{"formula": "Al₂InNAs₂", "sg": "P3m1, no. 156", "case": "lattice fixed to that of InGa₂NAs₂", "xc": "HSE06", "N(E) within ~0.4 eV of EF [states/eV per atom]": 0.063}
{"formula": "MnBa₂TeO₆", "sg": "P4/mmm, no. 123", "case": "P4/mmm ordered phase, 67% dissimilar pairs", "lab value": "MnBa2TeO6 (Fm-3m): ordered moment = 4.34 μB (for Mn, 2.1 K, neutron powder diffraction)", "xc": "HSE06", "N(E) within ~0.4 eV of EF [states/eV per atom]": 0.082, "spin polarization ratio near the Fermi energy [%]": -2.42, "largest atomic spin magnetic moment [μ_B]": 4.164}
{"formula": "Ti₅Co₂ intermetallic", "sg": "C2/c, no. 15", "case": "uniaxially strained by +2% along [010], zero transverse strain", "xc": "PBEsol", "remark": "doubtful: the average over energy may be far from the value at the Fermi level itself, and can even change the other way", "N(E) within ~0.4 eV of EF [states/eV per atom]": 1.130}
{"formula": "manganese boride Mn₂B", "sg": "Fddd, no. 70", "case": "(100) plane strained biaxially by +1.5%", "xc": "PBEsol", "N(E) within ~0.4 eV of EF [states/eV per atom]": 1.036, "strain energy per atom [meV per atom]": 8.126, "mean biaxial stress (tension positive) [GPa]": 9.851}
{"formula": "Y₃VCo₈ intermetallic", "sg": "R3m, no. 160", "xc": "mBEEF", "N(E) within ~0.4 eV of EF [states/eV per atom]": 0.829, "spin polarization ratio near the Fermi energy [%]": -24.05, "largest atomic spin magnetic moment [μ_B]": 2.013}
{"formula": "CuCo₃Se₄S₄", "sg": "C2/m, no. 12", "case": "+1.5% shear, axes [010] and [100]", "xc": "PBEsol", "N(E) within ~0.4 eV of EF [states/eV per atom]": 0.543, "strain energy per atom [meV per atom]": 0.308, "τ_shear [GPa]": 0.406}
{"formula": "Pb₅Ge₄Si₇", "sg": "Pm, no. 6", "case": "+3.6% shear, axes [010] and [001]", "xc": "BLYP", "N(E) within ~0.4 eV of EF [states/eV per atom]": 0.221}
{"formula": "YZrTiNi₉ intermetallic", "sg": "R3m, no. 160", "case": "(0001) plane strained biaxially by +2%", "xc": "r²SCAN", "N(E) within ~0.4 eV of EF [states/eV per atom]": 1.048, "strain energy per atom [meV per atom]": 10.41, "mean biaxial stress (tension positive) [GPa]": 6.078}